Compound, Symmetry, Case, Method, Result, observed
Hf2Sr3S7, Cmc21, spin-restricted, r²SCAN+rVV10, computed smallest direct gap 1.92 eV, -
Na4CdP2, I212121, -, hybrid DFT (HSE06), computed smallest direct gap 1.11 eV, -
VCuLi2S4, P222, -, hybrid DFT (HSE06), computed smallest direct gap 2.13 eV, -
wurtzite beryllium telluride, P63mc, -, hybrid DFT (HSE06), computed smallest direct gap 3.51 eV, "BeTe (zinc blende, F-43m): smallest direct gap = 4.1 eV (300 K, optical reflection)"
PdLi2H4, I4/mmm, -, r²SCAN+rVV10, computed smallest direct gap 2.34 eV, -
beta-GaS, P63/mmc, -, hybrid DFT (HSE06), computed smallest direct gap 2.71 eV, smallest direct gap = 2.92 eV (modulated reflectance at room temperature)
PtPHS, Pc, -, DFT (r2SCAN), computed smallest direct gap 2.72 eV, -
NbHf10CoBa12O36, R3m, -, hybrid DFT (HSE06), computed smallest direct gap 3.68 eV; computed energy gap including spin-orbit interaction 3.65 eV, -
GaAuS2, Ibam, -, HSEsol, computed smallest direct gap 1.54 eV; computed energy gap including spin-orbit interaction 1.41 eV; density 6.27 g/cc; energy relative to competing phases -18 meV per atom, -
mullite-type Al4Bi2O9, -, -, hybrid DFT (HSE06), computed smallest direct gap 4.04 eV, -
TcReSe2S2, P-1, -, hybrid DFT (HSE06), computed smallest direct gap 0.79 eV, -
ordered Mg0.5Hg0.5As4, P21, -, hybrid DFT (HSE06), computed smallest direct gap 0.71 eV, -
Mg3VSe4, Pm-3m, -, hybrid DFT (HSE06), computed smallest direct gap 2.67 eV; computed energy gap including spin-orbit interaction 2.54 eV, -
Tl3AsTe3, P213, -, hybrid DFT (HSE06), computed smallest direct gap 1.14 eV, -
Ga2BeO4, I-42d, -, hybrid DFT (HSE06), computed smallest direct gap 4.76 eV; computed energy gap including spin-orbit interaction 4.76 eV, -
lithium tungsten oxide, C2/m, -, r²SCANh, computed smallest direct gap 3.75 eV; computed energy gap including spin-orbit interaction 3.40 eV; density 5.93 g/cc; energy relative to competing phases 63 meV per atom, "Li2WO4 (R-3): optical gap = 4.1 eV (direct-transition Tauc fit, Kubelka-Munk Tauc plot)"
CsGe, P-43n, -, hybrid DFT (HSE06), computed smallest direct gap 1.95 eV; computed energy gap including spin-orbit interaction 1.94 eV, -
Mo3ZnO7, R3, -, r²SCANh, computed smallest direct gap 1.75 eV; computed energy gap including spin-orbit interaction 1.73 eV; density 6.28 g/cc; energy relative to competing phases 71 meV per atom, -
Pb2RbCs3Si2, P1, -, hybrid DFT (HSE06), computed smallest direct gap 1.24 eV; computed energy gap including spin-orbit interaction 1.10 eV; density 4.42 g/cc; energy relative to competing phases 15 meV per atom, -
HgCd2ZnSb4, P21, -, hybrid DFT (HSE06), computed smallest direct gap 0.65 eV; density 7.17 g/cc; energy relative to competing phases 29 meV per atom, -
B2CS, I-42d, -, hybrid DFT (HSE06), computed smallest direct gap 2.22 eV, -
ordered Ga1.5Al1.5O4, P-1, -, hybrid DFT (HSE06), computed smallest direct gap 4.67 eV, -
SnCd5Cs2Se8, C2/c, -, hybrid DFT (HSE06), computed smallest direct gap 1.90 eV, -
Sn2Ga4Be2GeO14, P1, -, hybrid DFT (HSE06), computed smallest direct gap 4.33 eV; density 6.14 g/cc; energy relative to competing phases 17 meV per atom, -